* WOs₃ (Pnma, no. 62): PBE computed band-gap energy 0.0 eV
* potassium metathioborate (I4̄2d, no. 122): HSEsol computed band-gap energy 3.9 eV
* Mg2AlSi2N5 (P21): HSE06 computed band-gap energy 5.5 eV
* ordered Mg₀.₅Zn₀.₅Po (P4̄m2, no. 115): HSE06 computed band-gap energy 1.1 eV
* MgReB (Fddd): r2SCAN computed band-gap energy 0.0 eV
* AgTe₃I (Pmna, no. 53): HSE06 computed band-gap energy 1.6 eV
* Be₄OI₆ (R3, no. 146): G0W0 with spin-orbit coupling computed band-gap energy 5.5 eV
* Li₄GeO₃(O₂) (P2₁, no. 4): HSE06 computed band-gap energy 4.5 eV
* vacancy-ordered double perovskite rubidium hexabromostannate (Fm3̄m, no. 225): an optimally tuned hybrid with spin-orbit coupling computed band-gap energy 3.5 eV
* TiReF₈ (Cmmm, no. 65): HSE06 computed band-gap energy 2.0 eV
* MoOCl (P2₁/m, no. 11): r2SCAN+rVV10 computed band-gap energy 1.4 eV
* Li₂Sr₂W₃O₁₂ (P1, no. 1): HSE06 computed band-gap energy 6.0 eV
* Sc₂RuSi₂ (C2/m, no. 12): r2SCAN computed band-gap energy 0.0 eV
* Cs₂CrSnCl₆ (I4/mmm, no. 139): HSE06 computed band-gap energy 1.6 eV
* AgPS3 (C2/m): PBE computed band-gap energy 1.3 eV
* Rb2CoCrS4 (C2/m): r2SCAN+rVV10 computed band-gap energy 0.6 eV
* α-beryllium chloride (Ibam, no. 72): HSE06 computed band-gap energy 7.8 eV
* Ca3PdBr4 (P-3m1): HSE06 computed band-gap energy 1.0 eV
* KHg₂(SO₃)Cl₃ (Cmc2₁, no. 36): HSE06 computed band-gap energy 3.9 eV
* K₄PtSe₅ (Pmma, no. 51), no spin: r2SCAN+rVV10 computed band-gap energy 1.1 eV
* mercury(II) bromide (Pnma, no. 62): r2SCAN+rVV10 computed band-gap energy 2.5 eV; vs expt.: HgBr2 (Cmc21): band gap = 3.5 eV (end member of Hg(Br,I)2 series)
* SrSiN₂ (P2₁2₁2₁, no. 19): r2SCAN computed band-gap energy 3.8 eV; vs expt.: SrSiN2 (P21/c): band gap = 4.2 eV (powder, diffuse reflectance)
* Si3B2C3S2 (P3m1): HSE06 computed band-gap energy 2.3 eV
* Pd₃Au₄Sn (P4mm, no. 99): r2SCAN computed band-gap energy 0.0 eV